According to r2SCAN+rVV10, PtPd2Ni3Si3 [Pm] (-1% biaxial strain in the (001) plane) has a density of states within about 0.2 eV of the Fermi energy of 0.216 states/eV per atom.

At the WC level, CdIn2HfO6 [P-6m2] shows a density of states within about 0.2 eV of the Fermi energy of 0.105 states/eV per atom.

At the optB88-vdW level, Hf2CN [Pmmn] shows a density of states within about 0.2 eV of the Fermi energy of 0.194 states/eV per atom.

According to PBEsol, Se [Pm-3m] (+1.2% biaxial strain in the (001) plane) has a density of states within about 0.2 eV of the Fermi energy of 0.484 states/eV per atom, an average electron speed at the Fermi level of 15.98 10⁵ m/s and an average of the two in-plane principal stresses (tension taken as positive) of 2.212 GPa.

According to PBE, NiAs-type MoN (at 7.5 GPa) has a density of states within about 0.2 eV of the Fermi energy of 0.472 states/eV per atom and an average electron speed at the Fermi level of 6.901 10⁵ m/s.

At the r2SCAN level, Zr2Ti2CN3 [R-3m] (+1.5% biaxial strain in the (0001) plane, other dimensions held) shows a density of states within about 0.2 eV of the Fermi energy of 0.345 states/eV per atom, a strain energy per atom of 8.611 meV per atom and an average of the two in-plane principal stresses (tension taken as positive) of 8.474 GPa.

At the r2SCAN level, TaNbS8 [P422] (+1.2% shear strain between [100] and [001]) shows a density of states within about 0.2 eV of the Fermi energy of 0.235 states/eV per atom, a strain energy per atom of 0.370 meV per atom and a σ_shear of 0.526 GPa.

At the PBEsol level, Zr3CN [R3c] (-1% biaxial strain in the (10-10) plane) shows a density of states within about 0.2 eV of the Fermi energy of 0.768 states/eV per atom.

At the PBE level, FeCuGaAl [P4mm] (at 8 GPa) shows a density of states within about 0.2 eV of the Fermi energy of 0.426 states/eV per atom and an average electron speed at the Fermi level of 4.480 10⁵ m/s.

According to LDA, Si5C3Ge2 [Imm2] has a density of states within about 0.2 eV of the Fermi energy of 0.148 states/eV per atom.

According to PBE+D3(BJ), NiPS3 [C2/m] (remark: not the ground state) has a density of states within about 0.2 eV of the Fermi energy of 0.293 states/eV per atom, a spin polarization P close to the Fermi level of -1.22 % and a largest atomic spin magnetic moment of 1.187 μB. As measured, NiPS3 (C2/m) has an ordered moment of 1.05 μB (monoclinic layered honeycomb, for Ni, quoted from earlier experiment).

At the WC level, PtMn3 [Pm-3m] (remark: not the ground state) shows a density of states within about 0.2 eV of the Fermi energy of 1.206 states/eV per atom, an average electron speed at the Fermi level of 3.561 10⁵ m/s, a spin polarization P close to the Fermi level of 16.47 % and a largest atomic spin magnetic moment of 0.654 μB. When it is measured, the ordered moment is 3 μB (for Mn, give or take 0.3, at 77 K, by neutron diffraction, on a powder).